{"compound": "CsCl-type CsI", "space_group": "Pm3̄m", "method": "optB88-vdW", "longitudinal sound speed [km s⁻¹]": 2.37, "shear-wave speed [km s⁻¹]": 1.38, "Debye temperature [K]": 126, "measured": "longitudinal speed of sound 2.212 km/s (CsCl structure, polycrystal, derived from elastic constants and density, VRH average), transverse speed of sound 1.276 km/s (CsCl type, 286 K, Hill average of single-crystal elastic constants, ultrasonic pulse), Debye temperature 102 K"}
{"compound": "Mg3Al2Si3O12", "space_group": "Ia-3d", "method": "revPBE+D3", "bulk modulus K [GPa]": 166, "measured": "bulk modulus 172.8 GPa (pyrope)"}
{"compound": "monoclinic Bi₂CdS₄", "space_group": "C2/m", "method": "vdW-DF2", "unit-cell parameter a [angstrom]": 13.723, "b lattice parameter [angstrom]": 4.156, "c-axis lattice parameter [angstrom]": 15.277, "unit cell parameter beta [degrees]": 116.53, "measured": "a = 13.12, b = 3.986, c = 14.623 Å (single crystal, 296.2 K, single-crystal X-ray diffraction, on the paper's own axes)"}
{"compound": "cubic Fe₂MnGa", "space_group": "Fm3̄m", "method": "MACE-MPA-0 (a learned potential that was trained on PBE), at its own relaxed structure and not DFT's", "remark": "in space group I4/mmm", "formation energy [eV per atom]": -0.06}
{"compound": "dwornikite (NiSO₄·H₂O)", "method": "rVV10", "C33 [GPa]": 97.3, "C44 [GPa]": 36.9, "C66 [GPa]": 21.3}
{"compound": "cubic Sc₂O₃", "space_group": "Ia3̄", "method": "HSEsol", "computed E_gap [eV]": 5.69, "measured": "band gap 6.3 eV"}
{"compound": "rhombohedral Cs₄PbBr₆", "method": "AM05", "unit-cell parameter a [angstrom]": 13.945, "c-axis lattice parameter [angstrom]": 17.405, "measured": "a = 13.73, c = 17.32 Å (diffraction)"}
{"compound": "hexagonal Be", "space_group": "P6₃/mmc", "method": "LAK", "atomic volume [A^3/atom]": 7.9, "measured": "volume 8.11 Å³/atom (diffraction)"}
{"compound": "marcasite FeTe₂", "space_group": "Pnnm", "method": "DFT-r2SCAN", "formation energy [eV per atom]": -0.06, "measured": "formation enthalpy -17.3 kcal/mol (ε, 298 K)"}
{"compound": "γ-Ag₂WO₄", "space_group": "Fd3̄m", "method": "DFT-HSE06", "computed E_gap [eV]": 3.36, "measured": "band gap 3.21 eV (powder, diffuse reflectance)"}
{"compound": "scheelite-type BaMoO4", "space_group": "I41/a", "method": "DFT-PBE", "G (polycrystalline average) [GPa]": 23.1, "isotropic Young's modulus [GPa]": 60.7, "polycrystalline Poisson's ratio ν": 0.317, "C11 [GPa]": 87.0, "C12 [GPa]": 46.1, "C13 [GPa]": 39.1}
{"compound": "tetragonal Eu₂ZnGe₂OS₆", "space_group": "P4̄2₁m", "method": "optB88-vdW", "computed E_gap [eV]": 0.00, "measured": "band gap 2.35 eV (powder, diffuse reflectance)"}
{"compound": "delafossite CuGaO2", "space_group": "R-3m", "method": "DFT-HSE06", "remark": "the highest polar mode's", "zone-center transverse-optic mode frequency ωTO [cm⁻¹]": 624}
{"compound": "O'3-NaNiO₂", "space_group": "C2/m", "method": "AM05", "G (polycrystalline average) [GPa]": 66.0, "isotropic Young's modulus [GPa]": 166, "polycrystalline Poisson's ratio ν": 0.257, "C11 [GPa]": 156, "C12 [GPa]": 87.1, "C13 [GPa]": 56.8}
{"compound": "awaruite (FeNi₃)", "method": "r2SCAN+D3", "atomic volume [A^3/atom]": 10.7, "measured": "volume 11.14 Å³/atom (diffraction)"}
{"compound": "cubic CaZrO3", "space_group": "Pm-3m", "method": "LAK", "formation energy [eV per atom]": -3.40, "measured": "CaZrO3 (Pnma): formation enthalpy -1766.9 kJ/mol, or -3.6625 eV/atom (298 K)"}
{"compound": "orthorhombic CsCuZrS₃", "space_group": "Cmcm", "method": "B3LYP", "formation energy [eV per atom]": -1.48}
{"compound": "anosovite-type Ta₃N₅", "method": "revPBE+D3", "remark": "without LO-TO splitting", "highest Γ-point phonon frequency [cm⁻¹]": 893, "measured": "Ta3N5 (orthorhombic Ta3N5, Cmcm): highest zone-centre phonon 910 cm⁻¹ (film, 300 K, Raman spectroscopy)"}
{"compound": "orthorhombic KY(TeO₃)₂", "space_group": "Pnma", "method": "revPBE+D3", "unit-cell parameter a [angstrom]": 13.461, "b lattice parameter [angstrom]": 6.073, "c-axis lattice parameter [angstrom]": 8.479, "measured": "a = 13.563, b = 5.991, c = 8.56 Å (298 K, diffraction, on the paper's own axes)"}
{"compound": "B1 LaP", "system": "geometry: r2SCAN", "method": "PBE0", "computed E_gap [eV]": 0.71}
{"compound": "AlB2-type MgB₂", "space_group": "P6/mmm", "method": "DFT-r2SCAN", "remark": "the same as without the splitting, since it is a metal in r²SCAN", "highest zone-center phonon frequency with LO-TO splitting [cm⁻¹]": 709}
{"compound": "rock-salt EuSe", "method": "r2SCAN+D4", "formation energy [eV per atom]": -2.35, "measured": "formation enthalpy -392.4 kJ/mol (rock-salt, 298 K)"}
{"compound": "rhombohedral In(OH)₃", "space_group": "R3̄", "method": "vdW-DF3-opt2", "formation energy [eV per atom]": -1.34, "measured": "In(OH)3 (Im-3): formation enthalpy -895 kJ/mol (298 K)"}
{"compound": "monoclinic Tl₂Te₃", "space_group": "Cc", "method": "r2SCAN, corrected for spin-orbit coupling", "formation energy [eV per atom]": -0.15, "measured": "Tl2Te3 (C2/c): formation enthalpy -90.2 kJ/mol (at 298 K, by electromotive force measurements)"}
{"compound": "scheelite-type BaWO₄", "space_group": "I4₁/a", "method": "optB86b-vdW", "remark": "without LO-TO splitting", "highest Γ-point phonon frequency [cm⁻¹]": 913, "measured": "highest zone-centre phonon 926 cm⁻¹ (scheelite, single crystal, 300 K, Raman scattering)"}
{"compound": "orthorhombic YbCl₂", "space_group": "Pbca", "method": "optB86b-vdW", "formation energy [eV per atom]": -2.48, "measured": "formation enthalpy -800 kJ/mol (298 K)"}
{"compound": "Cs", "space_group": "Fm-3m", "method": "DFT-PBE", "atomic volume [A^3/atom]": 117.5, "measured": "Cs (Im-3m): volume 111.66 Å³/atom (78 K, diffraction)"}
{"compound": "hexagonal CaZnOS", "space_group": "P6₃mc", "method": "AM05", "atomic volume [A^3/atom]": 17.1}
{"compound": "rock-salt PbTe", "space_group": "Fm-3m", "method": "r2SCAN+D4", "C33 [GPa]": 116, "C44 [GPa]": 15.4, "C66 [GPa]": 15.4, "measured": "C44 13.4 GPa (at 303 K)"}
{"compound": "pyrite-type NiSe₂", "method": "revPBE+D3", "remark": "D3 may have made this false", "spin magnetic moment of Ni [μ_B]": 0.00}
{"compound": "orthorhombic PdS₂", "system": "geometry: r2SCAN", "method": "LC-ωPBE", "computed E_gap [eV]": 6.05, "measured": "band gap 0.7 eV"}
{"compound": "hcp Zn", "method": "vdW-DF2", "remark": "it relaxed far from the starting structure", "G (polycrystalline average) [GPa]": 13.5, "isotropic Young's modulus [GPa]": 34.9, "polycrystalline Poisson's ratio ν": 0.286, "C11 [GPa]": 94.9, "C12 [GPa]": 32.0, "C13 [GPa]": 11.2, "measured": "shear modulus 40 GPa (hcp), Young's modulus 100 GPa (hcp), Poisson's ratio 0.25 (rolled), C11 163.5 GPa (single crystal), C12 36.4 GPa (single crystal, 300 K), C13 50.1 GPa (hcp, single crystal, 298 K)"}